Computed values

Task: estimate the PBEsol+SOC result for wurtzite GaP (-0.8% strain applied along the [0001] axis).
Answer: theoretical smallest direct gap 1.243 eV
Measurements on GaP (wurtzite, P63mc) find a band gap of 2.13 eV (nanostructure, 4 K).

Q: What does r2SCAN+rVV10 give for Pb3Zr2TiO9 in Amm2, orthorhombic (-1.5% biaxial strain parallel to (100))?
A: The theoretical smallest direct gap is 3.172 eV.

Task: estimate the HSE06@PBE result for Cs2Pb2Br3I3 in Pmmm, orthorhombic (under 1 GPa).
Answer: theoretical smallest direct gap 1.424 eV
Experimentally, Cs2Pb2Br3I3 (alloy, Pnma) has a band gap of 2.17 eV (film, 295 K, optical absorption).

Q: What does GGA-PBEsol give for HfSnO4 in Pmmm, orthorhombic (cell parameters taken from HfTiO4)?
A: The theoretical smallest direct gap is 2.745 eV.

Q: What does GLLB-SC give for In2AlSb3 in I-4m2?
A: The theoretical smallest direct gap is 0.619 eV.

Task: estimate the HSE06@PBE result for BaSrF4 in P4/mmm, tetragonal.
Answer: theoretical smallest direct gap 8.858 eV

Q: What does PBE0 give for Mo2S3Se in P3m1?
A: The theoretical smallest direct gap is 2.477 eV.

Q: What does HSE06 hybrid DFT give for TlScS2 in P63/mmc?
A: The theoretical smallest direct gap is 2.564 eV.